Calculated properties

C1 Mg1 N2 (P63/mmc, no. 194)
functional: B1WC
calculated lowest direct band-gap energy E_dir: 5.309 eV

Ga2 Se1 Te2 (Imm2, no. 44), +1% isotropic strain within the (001) plane
functional: LC-ωPBE
calculated lowest direct band-gap energy E_dir: 6.519 eV
measured: unstrained Ga2 Se1 Te2 (defect zincblende, vacancies without long-range order, F-43m): band gap 1.27 eV (optical transmission and reflectance)

Cd1 Ge1 S4 Zn1 (I-4, no. 82)
functional: DD-RSH-CAM
calculated lowest direct band-gap energy E_dir: 3.546 eV

Ba3 Br1 Cl5 (Amm2, no. 38)
functional: GGA-PBEsol
calculated lowest direct band-gap energy E_dir: 4.327 eV

Bi1 La3 O12 Sc4 (P1, no. 1)
functional: CAM-B3LYP
calculated lowest direct band-gap energy E_dir: 7.638 eV

K3RbBr4 (Cmmm)
functional: r²SCAN+D4
calculated lowest direct band-gap energy E_dir: 5.032 eV

ordered Cd0.4Mg0.6S0.6Se0.4 (Imm2, no. 44)
functional: GW (G₀W₀@r²SCAN)
remark: doubtful: differences from other cells or methods may come from unequal k-meshes, smearings or other settings
calculated lowest direct band-gap energy E_dir: 3.209 eV

Bi2 S1 Se1 Te1 (P21/m, no. 11)
functional: evGW0@r²SCAN
calculated lowest direct band-gap energy E_dir: 0.994 eV

Mg3HgS4 (P-43m)
functional: SCAN0
calculated lowest direct band-gap energy E_dir: 3.832 eV

ordered Rb0.25K0.5Na0.25Br (P2/m, no. 10), +1.5% isotropic strain within the (001) plane
functional: rev-vdW-DF2
calculated lowest direct band-gap energy E_dir: 3.856 eV

PbZrO3 (P21/m), at 8 GPa
functional: DD-RSH-CAM
calculated lowest direct band-gap energy E_dir: 4.495 eV

tetragonal zircon BiVO4, +1.6% uniaxial strain parallel to [100]
functional: HSE
calculated lowest direct band-gap energy E_dir: 3.953 eV
total energy per atom referenced to zero strain: 1.663 meV per atom
uniaxial normal stress (compression negative): 2.263 GPa